MoOF4 in P21/c was studied in r2SCAN+rVV10, where its volume per atom equals 14.0 Å³ per atom. When MoOF4 (P21/c) is measured, the volume is 15.25 Å³/atom (diffraction).
Ge3As2Te6 in P6_3mc was studied in rev-vdW-DF2, where its density ρ equals 6.17 g cm⁻³ and its DOS at the Fermi level equals 0.014 per eV per atom. Experiment gives Ge3As2Te6 (trigonal, R-3m) a density of 6.29 g/cm³ (X-ray density).
the LuTi4C2O4(001) surface in P2/m was studied in r2SCAN meta-GGA, where its work function φ equals 2.86 eV.
Y4Si2O7S3 in I41/amd was studied in HSE06 hybrid DFT, where its calculated minimum direct band gap equals 3.53 eV and its calculated band gap including spin-orbit coupling equals 3.53 eV. As measured, Y4Si2O7S3 (I41/amd) has a band gap of 3.6 eV (approximate).
Na2FeAlO4 in Pc was studied in r2SCAN+U, where its density ρ equals 3.08 g cm⁻³ and its E_hull (compound itself excluded from the hull) equals 28 meV per atom.
Within HSE06 hybrid DFT, LaTaO4 in P2/c is found to have a magnetic moment of 0.00 Bohr magnetons per atom.
Within r2SCAN meta-GGA, the Ti5Al7(11-1) surface in C2/m is found to have an E_surf of 1.69 J/m2.
The (120) surface of BeSiP2 in Pna21 was studied in r2SCAN+rVV10, where its E_surf equals 1.21 J/m2.
brookite (titanium dioxide) was studied in r2SCAN+U, where its compression modulus equals 217 GPa. In the lab, TiO2 (tetragonal) shows a bulk modulus of 215 GPa (single crystal, adiabatic, ultrasonic).
Within r2SCAN meta-GGA, Fe2CoAs in F-43m is found to have a calculated energy band gap of 0.00 eV.
Within r2SCAN meta-GGA, Li2Y14SnSi15 in Pmm2 is found to have a magnetic moment of 0.00 Bohr magnetons per atom.
Within r2SCAN+rVV10, NaGeSi2As3 in P63/m is found to have a volume per atom of 27.7 Å³ per atom.